r²SCAN run on MgGeP2 [I-42d, tetragonal], Pd(Ge) defect, 1 in 10 finished: calculated widest DOS gap near the Fermi level E_F = 0.741 eV, calculated energy of the lowest unoccupied state relative to the highest occupied state = 0.000 eV; vs experimental value: undoped MgGeP2 (sphalerite, F-43m): band gap 2.0 eV
HSE run on SnGeSi10 [Pmm2, orthorhombic], P(Si) defect (site 8 of 10), 1 in 20 finished: calculated widest DOS gap near the Fermi level E_F = 0.652 eV, calculated energy of the lowest unoccupied state relative to the highest occupied state = 0.000 eV
HSE run on Al4PAsSb2 [Amm2, orthorhombic], Al(Sb)^0 defect, 48-atom cell (remark: doubtful: the result may owe much to the strain of another method's geometry) finished: calculated widest DOS gap near the Fermi level E_F = 0.234 eV, calculated energy of the lowest unoccupied state relative to the highest occupied state = 0.198 eV, total magnetic moment per cell = 0.000 μB, maximum atom-resolved spin moment = 0.001 μB
HSE run on ilmenite-type SnZnO3 [R-3, rhombohedral], Cd(Sn) defect, 12.5% Cd finished: calculated widest DOS gap near the Fermi level E_F = 1.950 eV, calculated energy of the lowest unoccupied state relative to the highest occupied state = 1.224 eV, total magnetic moment per cell = 2 μB, maximum atom-resolved spin moment = 0.304 μB; vs experimental value: undoped SnZnO3 (R-3): optical gap 3.7 eV (at an unstated temperature, by optical absorption)
TASK run on AgK2Cs3Sb2 [R-3m, rhombohedral] finished: calculated widest DOS gap near the Fermi level E_F = 2.600 eV, calculated energy of the lowest unoccupied state relative to the highest occupied state = 2.600 eV
HSE run on SnHgK2Se4 [I-42m, tetragonal], Bi(Hg) defect, 1 in 4 finished: calculated widest DOS gap near the Fermi level E_F = 1.833 eV; vs experimental value: undoped SnHgK2Se4 (tetragonal): band gap 2.01 eV
GW (G0W0@r2SCAN) run on Mo2FeCsO8 [P-3, trigonal] (remark: not the ground state) finished: calculated widest DOS gap near the Fermi level E_F = 4.184 eV, calculated energy of the lowest unoccupied state relative to the highest occupied state = 4.184 eV
HISS run on Cd2SeTe [Pmc2_1, orthorhombic] finished: calculated widest DOS gap near the Fermi level E_F = 1.775 eV, calculated energy of the lowest unoccupied state relative to the highest occupied state = 1.775 eV